Simulation summary

AlIr in R-3m, neutral Al-on-Ir antisite, 32-atom cell, Al-rich growth conditions / LDA / formation energy -0.4 eV
HfZrTiN3 in P3m1 / PET-MAD-S 1.6 (machine-learned potential) / shear modulus (Hill average) 140.4 GPa / Young's modulus (Hill average) 347.4 GPa / elastic constant C11 390.5 GPa / elastic constant C12 111.0 GPa / elastic constant C13 153.4 GPa / elastic constant C33 370.9 GPa
BeGeAs2 in R3m / SevenNet-l3i5 (machine-learned potential) / lowest optical phonon at the zone centre (negative if imaginary) 61.67 cm⁻¹
YNbO4 (yttrium niobate) in P2/c, (001) facet, 7.9 Å thick layer / PBEsol / theoretical band gap 3.6 eV [measured: bulk YNbO4 (monoclinic fergusonite, C2/c): band gap = 4.55 eV (powder, UV-vis diffuse reflectance)]